DFT results

Compound & Symmetry & System & experiment & Functional & Remark & Result \\
\hline
WSiC$_2$ & P6$_3$mc & neutral Si on the C site (SiC) (next to 3 Si and 1 W), pure-element reservoirs, 32-atom supercell & - & DFT (PBE) & - & formation enthalpy 2.4 eV \\
TaZrTi$_2$Ge$_4$Si$_4$ & C222 & - & - & r2SCAN meta-GGA & - & average bond length from Zr to its 10 closest atoms 2.804 Å \\
MgZnGe2O6 & R3 & neutral Zn-on-Ge antisite (site 2 of 2), 40-atom cell & - & DFT (PBEsol) & - & mean radial shift ⟨Δr⟩ of the defect's first neighbours (negative if inward) 0.090 Å; max. displacement of host atoms 0.138 Å \\
GaIn$_3$Sb$_4$(010) surface & Cm & thickness t = 6.9 Å & - & DFT-LDA & doubtful: it includes the strain energy of another functional's geometry & specific surface energy 0.5 J/m2 \\
SiCO$_4$ & Cc & - & - & MACE-MPA-0 (machine-learned potential) & - & min. optical phonon freq. at Γ (imag. as negative) 48.09 cm⁻¹ \\
InGaSb2 & Cm & - & - & DFT-LDA & - & average DOS within approximately ±0.2 eV of the Fermi level 0.391 states/eV per atom \\
L11 CuNi(10-10) surface & - & thickness t = 5.6 Å & - & DFT (PBEsol) & - & average DOS within approximately ±0.2 eV of the Fermi level 1.298 states/eV per atom \\
CsCl-type CsBr & Pm-3m & - & band gap = 7.3 eV & PBE+D3 & - & computed electronic band gap 4.2 eV \\